{"compound": "Ga3Ba3Ge2SbO14", "space_group": "P321, No. 150", "method": "DFT-r2SCAN", "formation energy per atom [eV per atom]": -2.37}
{"compound": "NbO", "space_group": "Pm-3m", "system": "at 10 GPa", "method": "HSE03", "calculated band gap [eV]": 0.00, "measured": "NbO (Pm-3m) at ambient pressure: band gap 0 eV (a metal, no gap)"}
{"compound": "AuMnSc2C", "space_group": "P4/mmm, No. 123", "method": "DFT-PBEsol", "remark": "not the ground state", "B_0 [GPa]": 63}
{"compound": "ordered YTe0.5Se0.5", "space_group": "R3m, No. 160", "method": "DFT (LDA)", "density of states N(E) averaged over approximately E_F ± 0.2 eV [states/eV per atom]": 0.216}
{"compound": "Ag2Ti", "space_group": "P6/mmm, No. 191", "method": "MACE-MPA-0 (machine-learned potential)", "B_0 [GPa]": 88}
{"compound": "SnCu2Au", "space_group": "P3m1, No. 156", "method": "DFT-PBEsol", "calculated band gap [eV]": 0.00}
{"compound": "ordered GaP0.5Sb0.5", "space_group": "Pmc2_1, No. 26", "method": "PET-OMat-S (machine-learned potential)", "formation energy per atom [eV per atom]": -0.23}
{"compound": "YLuH4S4Cl2", "space_group": "Pm", "method": "BEEF-vdW", "remark": "doubtful", "directionally averaged hole effective mass (harmonic mean) [m_e]": 0.961}
{"compound": "PbTi2SnO6", "space_group": "Amm2", "method": "DFT-r2SCAN", "formation energy per atom [eV per atom]": -2.52}
{"compound": "YGe2", "space_group": "I4/mmm, No. 139", "method": "HSE03", "density of states N(E) averaged over approximately E_F ± 0.2 eV [states/eV per atom]": 0.308, "mean Fermi speed [10⁵ m/s]": 8.869}
{"compound": "MgCdSSe", "space_group": "P3m1", "system": "at 3 GPa", "method": "DFT-r2SCAN", "calculated band gap [eV]": 1.86}
{"compound": "WRb2OCl5", "space_group": "I4mm, No. 107", "system": "uniaxial [001] strain of -0.75%", "method": "PET-OMat-S (machine-learned potential)", "V/N [A^3/atom]": 29.6}
{"compound": "NaSbTe2", "space_group": "P4mm", "method": "DFT-HSE06", "V/N [A^3/atom]": 32.1}
{"compound": "ZnMgGe2As4", "space_group": "Pc, No. 7", "method": "DFT-HSE06", "average distance between Zn and its 4 nearest neighbours [Å]": 2.493, "average distance between Mg and its 4 nearest neighbours [Å]": 2.601}
{"compound": "AlPdLa", "space_group": "P-6m2, No. 187", "method": "MACE-MPA-0 (machine-learned potential)", "V/N [A^3/atom]": 23.6}
{"compound": "LiC2O2", "space_group": "C2/m", "system": "-1% biaxial strain in the (010) plane", "method": "DFT-r2SCAN", "energy difference ΔE with respect to the unstrained lattice [meV/atom]": 0.752, "average in-plane stress (tensile positive) [GPa]": -1.117}
{"compound": "B2 iron monosilicide", "system": "(111)-plane biaxial strain: -1%", "method": "DFT-r2SCAN", "lowest optical-branch frequency at the BZ center (negative for an imaginary mode) [cm-1]": 316.6}
{"compound": "Zn2Ge2P3Sb", "space_group": "C2, No. 5", "system": "under uniaxial strain of -3.6% in the [010] direction, other dimensions fixed", "method": "DFT-r2SCAN", "energy difference ΔE with respect to the unstrained lattice [meV/atom]": 10.70, "σ (uniaxial, tension positive) [GPa]": -4.440}
{"compound": "CaLi2OSe", "space_group": "P4/mmm, No. 123", "method": "DFT-r2SCAN", "directionally averaged hole effective mass (harmonic mean) [m_e]": 0.711}
{"compound": "Sb2Se2Te", "space_group": "R-3m, No. 166", "system": "+1.5% shear deformation between [11-20] and [0001]", "method": "MACE-MPA-0+D3(BJ) (machine-learned potential)", "lowest optical-branch frequency at the BZ center (negative for an imaginary mode) [cm-1]": 59.74}
{"compound": "carbon dioxide", "space_group": "P4_2/mnm, No. 136", "method": "HSE06+D3", "calculated direct band gap [eV]": 8.740}
{"compound": "Al3IrRh2", "space_group": "P4/mmm, No. 123", "method": "optB88-vdW", "V/N [A^3/atom]": 13.8}
{"compound": "Ni2SrBaSi2", "space_group": "P4mm, No. 99", "method": "DFT-PBEsol", "remark": "without LO-TO splitting", "highest optical phonon frequency at Γ [cm-1]": 361}
{"compound": "PbCdN2", "space_group": "I-42d, No. 122", "method": "PET-MAD-S 1.6 (machine-learned potential)", "V/N [A^3/atom]": 17.1}
{"compound": "SnCdSTe", "space_group": "Pmm2, No. 25", "method": "PET-OMAD-S (machine-learned potential)", "remark": "without LO-TO splitting", "highest optical phonon frequency at Γ [cm-1]": 238}
{"compound": "CdRuSrH6", "space_group": "Cm, No. 8", "method": "DFT-r2SCAN", "V/N [A^3/atom]": 11.2}
{"compound": "MgCdZn4Te6", "space_group": "Pmm2", "method": "DFT-r2SCAN", "V/N [A^3/atom]": 30.5}
{"compound": "lead chloride", "space_group": "P2_1/m, No. 11", "system": "(100)-plane biaxial strain: +1.5%", "method": "rMGGAC", "calculated band gap [eV]": 4.10, "measured": "unstrained PbCl2 (orthorhombic, Pnma): band gap 4.88 eV (298 K)"}
{"compound": "SnPtSeS2", "space_group": "C2/m, No. 12", "method": "DFT-HSE06", "calculated band gap [eV]": 2.00}
{"compound": "ZnPbF6", "space_group": "R-3", "system": "+3% uniaxial strain along [1-100], other dimensions held", "method": "MACE-MPA-0 (machine-learned potential)", "energy difference ΔE with respect to the unstrained lattice [meV/atom]": 2.703, "σ (uniaxial, tension positive) [GPa]": 1.849}
{"compound": "AlGa2P2As", "space_group": "I-4m2, No. 119", "system": "(001)-plane biaxial strain: -1.5%", "method": "DFT-r2SCAN", "V/N [A^3/atom]": 20.8}
{"compound": "CuCoLa2C", "space_group": "P4/mmm, No. 123", "method": "DFT-PBEsol", "remark": "without LO-TO splitting", "highest optical phonon frequency at Γ [cm-1]": 798}